crystal	symmetry	case	method	remark	result	expt.
PtCo3Ti2Si2	#6	-	r²SCAN	-	electronic density of states near the Fermi level (within about 0.2 eV) 0.730 states/eV per atom	-
TaMoO4	P21/c	-	GGA-PBE	doubtful: it includes the strain energy of another functional's geometry	ΔHf -2.09 eV atom⁻¹	-
Ba2ZrTiO6	P4/mmm	+1.6% uniaxial strain along [110]	r²SCAN	-	average volume per atom 14.0 Å³ per atom	-
Pb2CaI6	#156	-	PBE+D3(BJ)	-	average volume per atom 41.0 Å³ per atom	-
Ca2WMoO8	C2	-	PBE0@PBE	-	computed Eg^dir 5.834 eV	-
PdIn	#164	-	GGA-PBEsol	-	electronic density of states near the Fermi level (within about 0.2 eV) 0.426 states/eV per atom	-
trigonal Te	P3121	-	GGA-PBE	-	Hill shear modulus 14.91 GPa; Hill Young's modulus EH 36.10 GPa; elastic stiffness coefficient c11 28.85 GPa; elastic stiffness coefficient c12 6.66 GPa; elastic stiffness coefficient c13 19.94 GPa	shear modulus 16 GPa (trigonal), Young's modulus 41.2 GPa (A8), C11 34.4 GPa (single crystal), C12 8.45 GPa (single crystal), C13 25.7 GPa (single crystal)
CrMnTe2	#58	+1.5% (001) biaxial strain	DFT-LDA	-	electronic density of states near the Fermi level (within about 0.2 eV) 0.774 states/eV per atom; highest spin moment of any atom 2.988 μ_B; elastic strain energy 2.565 meV/atom; average in-plane normal stress (+ tensile, − compressive) 1.598 GPa	-
MgSn3Cd2O6	P4mm	at 3 GPa	optB88-vdW	-	hole effective mass mh* harmonically averaged over directions 0.753 m₀	-
Ba4Y2ScGaSe10	Cm	-	r²SCAN	-	hole effective mass mh* harmonically averaged over directions 0.509 m₀	-
Sb2AlP2As	#119	-	GGA-PBE	-	electronic density of states near the Fermi level (within about 0.2 eV) 0.249 states/eV per atom	-
SnSSe	-	two-dimensional (2D) nanosheet, with the lattice vectors of WSSe	DFT-LDA	-	softest optical mode frequency at q = 0 (negative if unstable) 75.42 cm-1	-
LiAgO	#216	-	r²SCAN	-	softest optical mode frequency at q = 0 (negative if unstable) 101.3 cm-1	-
La2Co2Cd	#127	-	GGA-PBE	-	highest spin moment of any atom 0.810 μ_B	-
TaNbC2	#164	-	RPBE	doubtful: it includes the strain energy of another functional's geometry	total-energy difference E − E(ordered P3m1) 2.126 meV/atom	-
H2ZrMoO6	#148	-	SevenNet-l3i5 (machine-learned potential)	without LO-TO splitting	top zone-centre optical mode 1322 cm-1	-
PdMnS2	Pmm2	-	PET-OMat-S (machine-learned potential)	not the ground state; without LO-TO splitting	top zone-centre optical mode 362 cm-1	-
Hf2TiSe6	-	sheet	GGA-PBEsol	-	electron affinity 5.33 eV	-
MnFeCo3Ni3	#99	+2.25% (001) biaxial strain	GGA-PBEsol	-	average volume per atom 10.8 Å³ per atom	-
Ir3NiGeSi3	Pm	-	optB88-vdW	-	average volume per atom 14.7 Å³ per atom	-
Zn2SSe	#156	-1.5% (0001) biaxial strain	HSE06@PBE	-	computed band gap 2.76 eV	-
cubic zirconium dioxide	#225	-	SCAN	-	CBM effective mass 0.83 m₀	-
InAl2P3	Pmm2	-1.2% biaxial strain in the (010) plane	GGA-PBE	-	longest Al bond length in the first coordination shell 2.406 Å; ε⊥ (normal to the (010) plane) 0.785 %	-
FePdAgIn	#216	under an applied pressure of 2 GPa	GGA-PBEsol	-	average volume per atom 15.7 Å³ per atom	-
HfSnO4	#115	-	HSE06@PBE	-	computed band gap 3.14 eV	-
2H-silver indium oxide	#194	-2% (0001) biaxial strain	HSE06@PBE	-	computed Eg^dir 2.312 eV	unstrained AgInO2 (3-layer polytype, R-3m): smallest direct gap 3.0 eV (powder, diffuse reflectance)
Hg2H	#164	-	DFT-LDA	-	density 13.52 g/cm³; mean nearest-neighbour distance 2.379 Å; cell parameter a 3.595 Å; c lattice constant 4.415 Å; mean distance between the mercury site and the 3 closest atoms 2.379 Å	-
Ba2TaZrO6	#123	under an applied pressure of 7.5 GPa	PBE+rVV10L	-	average volume per atom 13.8 Å³ per atom	-
In3GaN4	#156	+2.4% (10-10) biaxial strain	GGA-PBE	-	elastic strain energy 12.21 meV/atom; average in-plane normal stress (+ tensile, − compressive) 5.377 GPa	-
NaHgCl2	P4/mmm	-	AM05	-	ΔHf -0.97 eV atom⁻¹	-
PbMnCl2I2	-	two-dimensional (2D) nanosheet, both in-plane lattice constants changed by +4.8%	PBEsol+U	doubtful	hole effective mass mh* harmonically averaged over directions 1.104 m₀	-
CaF2-type nickel disilicide	-	-	DFT-LDA	-	electronic density of states near the Fermi level (within about 0.2 eV) 0.293 states/eV per atom; mean magnitude of the group velocity on the Fermi surface 6.702 10⁵ m/s; Hill shear modulus 54.34 GPa; Hill Young's modulus EH 146.9 GPa; elastic stiffness coefficient c11 206.5 GPa; elastic stiffness coefficient c12 143.7 GPa	-